First-principles data

At the DFT (PBE) level, Fe (No. 139) shows a volume of 10.9 Å³/atom. When Fe (Im-3m) is measured, the volume is 11.78 Å³/atom (diffraction). According to DFT (PBE), alpha-CsCl (ε_biax = +0.75% in the (110) plane) has a volume of 37.5 Å³/atom. Measurements on unstrained CsCl (Pm-3m) find a volume of 34.84 Å³/atom (diffraction). According to SevenNet-0+D3(BJ) (machine-learned potential), MgSnO2 (No. 99) has a volume of 16.1 Å³/atom. According to PBE+D3(BJ), matlockite-type BiOI has a volume of 24.4 Å³/atom. As measured, it has a volume of 24.16 Å³/atom (diffraction). At the DFT (PBE) level, Pt (Fm-3m) shows a volume of 15.6 Å³/atom. In the lab, it shows a volume of 15.09 Å³/atom (diffraction). At the DFT-LDA level, Ni3B (No. 62) (at a pressure of 6 GPa) shows a volume of 8.7 Å³/atom. In experiments on Ni3B (Pnma) at ambient pressure, the volume is 9.48 Å³/atom (293 K, diffraction). At the GFN1-xTB (tight binding) level, InGaPAs (P-4m2) shows a volume of 24.5 Å³/atom. According to DFT (PBE), BiAlO3 (No. 146) has a volume of 12.6 Å³/atom. According to DFT (PBE), RuWN2 (P4/mmm) has a volume of 10.2 Å³/atom. According to DFT (PBEsol), PtPdGeSi (Pm) (+3% biaxial strain in the (010) plane) has a volume of 15.6 Å³/atom. At the MACE-MPA-0 (machine-learned potential) level, Ba2ZrHfO6 (No. 123) (initial symmetry P4mm) shows a volume of 15.1 Å³/atom. According to MACE-MPA-0 (machine-learned potential), LaYAl2O6 (No. 44) has a volume of 10.8 Å³/atom. According to DFT (PBEsol), NaBaBi (P-62m) (+2.25% biaxial strain in the (0001) plane) has a volume of 37.1 Å³/atom. In the lab, unstrained NaBaBi (P-62m) shows a volume of 36.16 Å³/atom (diffraction). According to DFT-LDA, ordered Sn0.375Ge0.625 (No. 215) has a volume of 26.7 Å³/atom. At the PET-MAD-S 1.6 (machine-learned potential) level, Rb2AgSbCl6 (Fm-3m) (-2.4% biaxial strain in the (111) plane) shows a volume of 29.4 Å³/atom. According to rev-vdW-DF2, Sn3S2Se (No. 12) ([001] axis strained uniaxially by +1%) has a volume of 25.2 Å³/atom. According to Stillinger-Weber (force field), Zn3SSe2 (No. 156) ([1-100] axis strained uniaxially by -0.5%) has a volume of 21.8 Å³/atom. According to r2SCAN meta-GGA, SnCdS2 (No. 123) ([100] axis strained uniaxially by +2%) has a volume of 22.4 Å³/atom. At the SCAN level, tetragonal PbTiO3 (P4mm) (+0.5% biaxial strain in the (001) plane) (remark: doubtful: it relaxed to a cell whose proportions differ from the given one's by over 8%) shows a volume of 13.1 Å³/atom. Experimentally, unstrained PbTiO3 (P4mm) has a volume of 12.66 Å³/atom (90 K, diffraction). At the DFT (PBEsol) level, ordered Sc0.5In0.5N (No. 166) shows a volume of 11.9 Å³/atom. According to GFN1-xTB (tight binding), SnCSi6 (P-42m) (+2.25% uniaxial strain along [001]) has a volume of 19.8 Å³/atom. At the DFT-LDA level, CdO (No. 216) (ε_biax = -1% in the (110) plane) shows a volume of 15.7 Å³/atom. As measured, unstrained CdO (Fm-3m) has a volume of 12.94 Å³/atom (diffraction). At the AM05 level, ordered Mg0.5Zn0.5Se (No. 156) shows a volume of 24.5 Å³/atom. According to DFT (PBE), sulvanite-type Cu3TaTe4 has a volume of 27.0 Å³/atom.